According to r²SCAN, ScVGe (space group I4/mmm, No. 139) has a heat of formation of -0.70 eV atom⁻¹.
According to r²SCAN, Ba3Ag4As4 (space group Immm) has a net magnetization of 0.00 μB per atom.
According to r²SCAN, BaCo2B2 (space group I4/mmm, No. 139) has a net magnetization of 0.00 μB per atom.
According to r²SCAN, the (101) surface plane of Mo4O11 (space group P2_1/c, No. 14) has a work function φ of 5.92 eV.
At the r²SCAN level, alpha-Mg2GeO4 shows a mean atomic volume of 10.8 Å3/atom. Experimentally, Mg2GeO4 (Fd-3m) has a volume of 10.01 Å³/atom (diffraction).
At the G0W0 from r2SCAN level, Ge2SiS6 (space group Ibam) shows a calculated Eg^G₀W₀ of 3.28 eV.
According to r²SCAN, a neutral O vacancy in La2Bi2Ti3O12 (space group Pc) (O-rich) has a formation energy of 3.87 eV.
At the the study of doping limits (r2SCAN, against HSE06's band edges) level, SrGeSe2 (space group P2_1/c, No. 14) shows a p-type doping limit above the VBM of -0.03 eV and an n-type doping limit below the CBM of 0.672 eV.
At the r2SCAN+rVV10 level, LiYGe (space group F-43m, No. 216) shows a modulus of rigidity (G) of 26 GPa and a Young's modulus of 66 GPa.
At the r2SCAN+D4 level, Bi2GeTe4 (space group R-3m) (element: Te, face: (1 1 0)) shows a surface V_Te formation energy of 0.65 eV.
According to r²SCAN, the (0001) surface plane of Ba6Ru3O14 (space group P3, No. 143) has a surface energy σ of 0.44 J m-2.
According to r2SCAN+U, mullite-type GdMn2O5 has a bulk modulus K of 173 GPa.
According to PBEsol, the (015) surface plane of Ta2VB4 (space group Immm, No. 71) has a surface energy σ of 3.14 J m-2.
At the r2SCAN+rVV10 level, HfAl2Ge (space group I-4m2) shows a modulus of rigidity (G) of 79 GPa and a Young's modulus of 192 GPa.
According to HSE06, ZrSnO4 (space group P2/c) has a mean atomic volume of 12.1 Å3/atom.
According to r²SCAN, FeCoSi2 (space group P2_1, No. 4) has a net magnetization of 0.26 μB per atom.
At the r²SCAN level, UHf4N5 (space group R-3m, No. 166) (remark: the magnetic order is undecided) shows a net magnetization of 0.00 μB per atom.
According to G0W0 from r2SCAN, ZnBeSi2N4 (space group I-4, No. 82) (start: r²SCAN) has a minimum direct gap from r²SCAN-based G₀W₀ of 5.67 eV and a G₀W₀/r²SCAN gap difference Eg(direct) − Eg(fundamental) of 0.19 eV.
At the r²SCAN level, Zr3TaC2N2 (space group R-3m, No. 166) shows a mean atomic volume of 12.0 Å3/atom.
At the r2SCAN+rVV10 level, Sc4SeS2 (space group R-3m, No. 166) shows a mean atomic volume of 19.6 Å3/atom.
According to r²SCAN, the (0001) surface plane of Ta8Ir (space group R-3, No. 148) has a surface energy σ of 2.89 J m-2.
At the r²SCAN level, a neutral vacancy on the Al sublattice in SrAg4Al6 (space group P-6m2, No. 187) (aluminum-rich environment) shows a formation energy of 0.67 eV.
According to r²SCAN, Ruddlesden–Popper Na2La2Ti3O10 has a crystallographic density Dx of 4.94 g/cc, an energy relative to competing phases of 6 meV/atom and a cohesive energy of 6.38 eV atom⁻¹.
At the r²SCAN level, NaCeFe4As4 (space group Cmmm) shows a crystallographic density Dx of 6.07 g/cc, an energy relative to competing phases of 21 meV/atom, a cohesive energy of 4.02 eV atom⁻¹ and a DOS at the Fermi level of 0.14 per eV per atom.
According to r²SCAN, Pt3Si (space group C2/m) has a modulus of rigidity (G) of 63 GPa and a Young's modulus of 173 GPa.
According to HSE06, K2Te3 (space group Pnma, No. 62) has a calculated lowest direct bandgap of 1.52 eV and a calculated fundamental gap including spin–orbit effects of 1.23 eV.
According to r2SCAN, against HSE06's band edges, interstitial H in Y2ScN3 (space group P-3m1, No. 164) has a defect formation energy of interstitial hydrogen in the +1 charge state for EF at the top of the valence band of -0.16 eV.
At the r2SCAN, from the Fermi surface level, Ir4Al3Si (space group I4/mmm, No. 139) shows a directionally averaged Drude plasma energy of 6.45 eV.
According to r²SCAN, Cd5SeS4 (space group R3m, No. 160) has a bulk modulus K of 58 GPa.
According to r2SCAN, without spin-orbit coupling, over all directions, AgAsS2 (space group R-3, No. 148) has a CBM effective mass of 1.64 mₑ.
According to the study of adsorption in HSE06 (starting from r2SCAN's structures), the (010) surface of SrTa2O4 (space group Pbcm) (remark: at this coverage) has an E_ads(H) from HSE06 of 0.16 eV.
According to r2SCAN+rVV10, GdCuS2 (space group P21/c) has a bulk modulus K of 88 GPa.